Calculated properties

We ran LDA on Au1 Mg1 Zn2 in I4/mmm, tetragonal and found that its density of states within about 0.2 eV of the Fermi level is 0.195 states/eV per atom and its mean Fermi velocity is 10.79 10⁵ m/s.

Experimentally, CoPt (P4/mmm) has an ordered moment of 1.7 μB (for Co, on a powder). When fct CoPt ([001] axis strained uniaxially by +2%) is calculated with HSE06, the density of states within about 0.2 eV of the Fermi level is 0.400 states/eV per atom, the spin polarisation near the Fermi level is -44.33 % and the largest spin moment on one atom is 2.348 μB.

When Ag1 Cu1 O2 in Pmmm, orthorhombic is calculated with OFR2, the density of states within about 0.2 eV of the Fermi level is 0.499 states/eV per atom and the mean Fermi velocity is 3.132 10⁵ m/s.

When Cd4 Sr1 Y1 in I-4m2, tetragonal is calculated with HSE06, the density of states within about 0.2 eV of the Fermi level is 0.638 states/eV per atom, the elastic constant C11 is 34.59 GPa, the elastic constant C12 is 50.06 GPa, the elastic constant C13 is 31.96 GPa, the elastic constant C33 is 79.99 GPa and the elastic constant C44 is 5.47 GPa.

When Au2 Ti3 in I4/mmm, tetragonal is calculated with HSE12, the density of states within about 0.2 eV of the Fermi level is 0.681 states/eV per atom.

We ran LDA on Al2 Ga1 Ti1 in I4/mmm, tetragonal and found that its density of states within about 0.2 eV of the Fermi level is 0.386 states/eV per atom and its mean Fermi velocity is 5.231 10⁵ m/s.

We ran AM05 on Au1 C1 Mn1 Sc2 in P4/mmm, tetragonal (pressure: 2 GPa) (remark: not the ground state) and found that its density of states within about 0.2 eV of the Fermi level is 0.765 states/eV per atom, its spin polarisation near the Fermi level is -22.13 % and its largest spin moment on one atom is 2.496 μB.

When Au1 Ga1 Y1 in P6_3/mmc, hexagonal is calculated with HSE06, the density of states within about 0.2 eV of the Fermi level is 0.397 states/eV per atom, the shear modulus (Hill average) is 53.90 GPa, the Young's modulus (Hill average) is 135.3 GPa, the Poisson's ratio (Hill average) is 0.255, the longitudinal speed of sound in a polycrystal is 4.171 km/s and the transverse speed of sound in a polycrystal is 2.393 km/s.

When Al7 Co1 in P2/m, monoclinic (lattice parameters set to AgAl7 values) is calculated with SCAN, the density of states within about 0.2 eV of the Fermi level is 0.484 states/eV per atom.

When Ga1 Rh2 Ta1 in P4/mmm, tetragonal (lattice parameters set to VRh2Ga values) is calculated with AM05, the density of states within about 0.2 eV of the Fermi level is 0.420 states/eV per atom and the mean Fermi velocity is 6.849 10⁵ m/s.

When Mg2 Pd3 Sb1 in P-3m1, trigonal (-1.2% biaxial strain parallel to (0001)) is calculated with r2SCAN, the density of states within about 0.2 eV of the Fermi level is 0.325 states/eV per atom, the energy relative to the unstrained cell is 3.352 meV/atom and the mean in-plane stress, positive in tension is -2.765 GPa.

We ran LDA on Ga1 Zr3 in Pmmn, orthorhombic and found that its density of states within about 0.2 eV of the Fermi level is 0.969 states/eV per atom.

We ran HISS on C4 Cr1 Nb3 in Pm-3m, cubic and found that its density of states within about 0.2 eV of the Fermi level is 0.223 states/eV per atom, its spin polarisation near the Fermi level is -26.53 % and its largest spin moment on one atom is 2.551 μB.

We ran rev-vdW-DF2 on C1 Ge3 Pb4 in P-4m2, tetragonal (+1.5% biaxial strain parallel to (001)) and found that its density of states within about 0.2 eV of the Fermi level is 0.275 states/eV per atom, its energy relative to the unstrained cell is 2.270 meV/atom and its mean in-plane stress, positive in tension is 0.759 GPa.

We ran HSE06 on CuSiP2 in I-42d and found that its density of states within about 0.2 eV of the Fermi level is 0.462 states/eV per atom, its elastic constant C11 is 95.90 GPa, its elastic constant C12 is 110.2 GPa, its elastic constant C13 is 83.93 GPa, its elastic constant C33 is 127.3 GPa and its elastic constant C44 is -9.30 GPa.

We ran r2SCAN on La1 O1 Sb1 Ta1 in P4/nmm, tetragonal and found that its density of states within about 0.2 eV of the Fermi level is 0.615 states/eV per atom.

When Al1 Cu1 Ni1 Ti1 in P6_3mc, hexagonal is calculated with rVV10, the density of states within about 0.2 eV of the Fermi level is 0.654 states/eV per atom.

When Co2 P2 Zr1 in I4/mmm, tetragonal is calculated with r2SCAN, the density of states within about 0.2 eV of the Fermi level is 0.323 states/eV per atom, the spin polarisation near the Fermi level is -12.81 % and the largest spin moment on one atom is 0.705 μB.

When Ta3WCo2 in Fmm2 is calculated with optB86b-vdW, the density of states within about 0.2 eV of the Fermi level is 0.869 states/eV per atom.

We ran r2SCAN+SOC on α′-Ag3In in Pm-3m (+2.25% shear strain between [001] and [110]) and found that its density of states within about 0.2 eV of the Fermi level is 0.289 states/eV per atom, its mean Fermi velocity is 12.57 10⁵ m/s and its shear stress is 0.449 GPa.

When Sc2 Sn1 in P6_3/mmc, hexagonal is calculated with HSE06, the density of states within about 0.2 eV of the Fermi level is 1.079 states/eV per atom.

We ran r2SCAN on CuAl2-type In2Cu in I4/mcm, tetragonal and found that its density of states within about 0.2 eV of the Fermi level is 0.356 states/eV per atom.

We ran HSE06 on Se1 Ti1 in P6_3/mmc, hexagonal and found that its density of states within about 0.2 eV of the Fermi level is 0.353 states/eV per atom and its mean Fermi velocity is 2.921 10⁵ m/s.

When Cu1 Ni2 Ru1 in P-6m2, hexagonal ([1-100] axis strained uniaxially by -1.5%) is calculated with HISS, the density of states within about 0.2 eV of the Fermi level is 0.574 states/eV per atom and the mean Fermi velocity is 5.441 10⁵ m/s.

We ran LDA on S2 Se4 V3 in P-3m1, trigonal (lattice parameters set to Sn3S2Se4 values) and found that its density of states within about 0.2 eV of the Fermi level is 1.215 states/eV per atom, its spin polarisation near the Fermi level is 89.65 % and its largest spin moment on one atom is 1.298 μB.

When Au1 Rh1 Zr1 in I4mm, tetragonal is calculated with HSE06, the density of states within about 0.2 eV of the Fermi level is 0.421 states/eV per atom and the mean Fermi velocity is 3.281 10⁵ m/s.

When Ni2 Sn1 Zr1 in P6_3/mmc, hexagonal (lattice parameters set to ZrNi2Al values) is calculated with HSE06, the density of states within about 0.2 eV of the Fermi level is 0.544 states/eV per atom.

When Lu1 Zr3 in Pmm2, orthorhombic is calculated with rMS-RPBEl (remark: doubtful: the average over energy may be far from the value at the Fermi level itself, and can even change the other way), the density of states within about 0.2 eV of the Fermi level is 0.871 states/eV per atom and the mean Fermi velocity is 2.605 10⁵ m/s.

When Al2 Mo3 Nb2 Ta1 in C2, monoclinic is calculated with PBEsol, the density of states within about 0.2 eV of the Fermi level is 0.921 states/eV per atom, the shear modulus (Hill average) is 98.50 GPa, the Young's modulus (Hill average) is 255.0 GPa, the Poisson's ratio (Hill average) is 0.294, the longitudinal speed of sound in a polycrystal is 6.046 km/s and the transverse speed of sound in a polycrystal is 3.265 km/s.

We ran r2SCAN on Sb1 Zr3 in Pm-3m, cubic (lattice parameters set to Ti3Sb values) and found that its density of states within about 0.2 eV of the Fermi level is 1.179 states/eV per atom, its mean Fermi velocity is 3.958 10⁵ m/s, its Drude plasma energy (mean over directions) is 6.037 eV and its resistivity times mean free path, ρλ (mean over directions) is 6.636 10⁻¹⁶ Ω m².

When C3 Mo2 Si1 Zr2 in Imm2, orthorhombic is calculated with rev-vdW-DF2, the density of states within about 0.2 eV of the Fermi level is 0.547 states/eV per atom.

When VAu in P4/mmm is calculated with PBEsol, the density of states within about 0.2 eV of the Fermi level is 1.223 states/eV per atom, the mean Fermi velocity is 3.543 10⁵ m/s, the shear modulus (Hill average) is 77.23 GPa, the Young's modulus (Hill average) is 205.5 GPa, the elastic constant C11 is 319.0 GPa and the elastic constant C12 is 107.7 GPa.